monoclinic HfSnS4 (space group P2/m) ((100)-plane biaxial strain: +3%) was studied in PBE+D3(BJ), where its unit cell dimension a equals 5.639 angstrom, its length of lattice vector b equals 3.733 angstrom, its cell parameter along the c axis equals 6.549 angstrom, its D_calc equals 5.127 g/cm³, its mean nearest-neighbour (NN) spacing equals 2.573 angstrom and its shortest S–neighbor distance in the first coordination shell equals 2.559 angstrom.

CsLi3S2 (space group P-3m1) (+2% biaxial strain in the (0001) plane) was studied in GW (G0W0 from LDA), where its calculated VBM–CBM gap equals 4.35 eV.

Within TPSS, Ba2TiRuO6 (space group P4/mmm) (-1.5% biaxial strain in the (001) plane) is found to have a DOS within ~0.2 eV of E_F of 0.305 states/eV per atom and a spin polarisation in the vicinity of the Fermi level of 24.72 %.

Within PET-OMat-S+D3(BJ) (machine-learned potential), Sc2AlN3 (space group I4/mmm) (+1.2% biaxial strain in the (110) plane) is found to have a min. optical phonon freq. at Γ (imag. as negative) of -52.87 cm-1.

Within SevenNet-l3i5 (machine-learned potential), cubic Cs2AuInBr6 (space group Fm-3m) (1.5 GPa) is found to have a volume of 33.3 Å3/atom.

Within PBEsol, wurtzite beryllium telluride (space group P63mc) is found to have a volume of 22.1 Å3/atom.

orthorhombic TaTiSiGe (space group Pmm2) (at the lattice parameters of ZrTiSiGe) was studied in PBE, where its DOS within ~0.2 eV of E_F equals 0.538 states/eV per atom.

rhombohedral GeSi2N4 (space group R3m) (-1.2% [1-100] uniaxial strain) was studied in GFN1-xTB (tight binding), where its calculated direct gap E_g,dir equals 2.972 eV.

A freestanding sheet of zirconium pentatelluride (ZrTe5) (strained +1.5% along both in-plane axes) was studied in PBE, where its strain energy equals 3.832 meV per atom and its average in-plane stress (tensile positive) equals 0.928 N/m.

K4BePAs (space group R3m) (+2.25% shear strain between [1-100] and [0001]) was studied in HSE06@PBE, where its calculated VBM–CBM gap equals 1.59 eV.

Within PBE, titanium(III) nitride (TiN) (remark: without LO-TO splitting) is found to have a highest optical phonon frequency at Γ of 504 cm-1.

Within PBEsol, cubic BaCaHf2O6 (space group Fm-3m) is found to have an effective mass of electrons of 0.48 m_0.

ZrSi2N4 (space group P21/m) was studied in HSE06@PBE, where its calculated direct gap E_g,dir equals 3.286 eV.

rhombohedral Ge2As2STe4 (space group R3m) was studied in vdW-DF-C09, where its hole effective mass (harmonic mean over directions) equals 0.229 m_0.

hexagonal CaMg14Ta (space group P-6m2) was studied in r2SCAN, where its DOS within ~0.4 eV of E_F equals 0.541 states/eV per atom.

Within AM05, RbSbF6 (space group R-3) (+2.4% biaxial strain in the (10-10) plane) is found to have an effective mass of electrons of 1.05 m_0.

Within PBEsol, Mn4Ga3Al (space group Pmmm) is found to have a formation enthalpy of -0.17 eV/atom.

Within r2SCAN, rhombohedral ordered Sc0.5In0.5N (space group R-3m) (-4.5% [0001] uniaxial strain) is found to have a strain energy of 26.02 meV per atom and a uniaxial stress σ (positive in tension) of -15.13 GPa.

Within PBEsol, monoclinic Ni3In3Sn2 (space group Pm) is found to have a formation enthalpy of -0.08 eV/atom.

Within LDA, copper (Cu) is found to have a volume of 10.9 Å3/atom. In experiments on Cu (Fm-3m), the volume is 11.49 Å³/atom (180 K, diffraction).

Within PET-OMat-S (machine-learned potential), TaNb3Co8 (space group R3m) (-1% biaxial strain in the (0001) plane) is found to have a volume of 12.5 Å3/atom.

Within PBE, tetragonal TiTaO4 (space group I-4m2) is found to have a volume of 12.7 Å3/atom.

rhombohedral Al4Ga3As7 (space group R3m) (ordering with R3m symmetry, 14% of pairs unlike) was studied in LDA (remark: doubtful: it includes the strain energy of another functional's geometry), where its formation enthalpy equals -0.42 eV/atom.

Within PBE, orthorhombic SbGaNAs (space group Pmm2) (remark: without LO-TO splitting) is found to have a highest optical phonon frequency at Γ of 404 cm-1.